DFT results

Fe2PtPd3Ni6 (space group Pmm2) by SCAN -> magnetic moment 1.01 μB per atom
Na2TiCrO6 (space group P4/mmm) by r2SCAN -> formation energy -2.17 eV atom⁻¹
Ca2TiNbO6 (space group P4/mmm) by PBE -> formation energy -2.96 eV atom⁻¹
BeAl (space group Pm-3m) by MACE-MPA-0 (machine-learned potential) -> volume 12.3 Å3/atom
Ge (space group Cmcm) by PBEsol -> Θ_D (elastic) 313.3 K; vs experiment: Ge (diamond, Fd-3m): Debye temperature 378 K
Ru2CoNi (space group P4/mmm) by PBE (remark: doubtful: the cell is unstable against strain in DFT) -> second-order elastic constant C11 175.7 GPa, second-order elastic constant C12 313.8 GPa, second-order elastic constant C13 223.7 GPa, second-order elastic constant C33 264.9 GPa, second-order elastic constant C44 158.7 GPa
Al3NAs2 (space group I-4m2) by PET-OMat-S (machine-learned potential) -> G_VRH 54.80 GPa, E_Hill 136.9 GPa, second-order elastic constant C11 180.4 GPa, second-order elastic constant C12 41.88 GPa, second-order elastic constant C13 65.95 GPa, second-order elastic constant C33 117.0 GPa
Ru2CoPtSi8 (space group R3m) by PET-OMat-S (machine-learned potential) -> G_VRH 39.22 GPa, E_Hill 108.8 GPa, second-order elastic constant C11 205.2 GPa, second-order elastic constant C12 125.2 GPa, second-order elastic constant C13 145.1 GPa, second-order elastic constant C33 217.9 GPa
MoP (space group P6_3/mmc) by r2SCAN -> volume 14.4 Å3/atom; vs experiment: MoP (P-6m2): volume 14.35 Å³/atom (diffraction)
Ba2FeTaO6 (space group P4/mmm) by PBE (remark: not the ground state) -> magnetic moment 0.42 μB per atom
Sn5S2Se2Te (space group Imm2), +0.75% equibiaxial strain in (010) by PET-OMat-S (machine-learned potential) -> volume 28.4 Å3/atom
HfN (space group P6_3/mmc), (0001)-plane biaxial strain: +1%, cell clamped out of plane by r2SCAN (remark: doubtful: it includes the strain energy of another functional's geometry) -> total energy per atom referenced to zero strain 3.422 meV per atom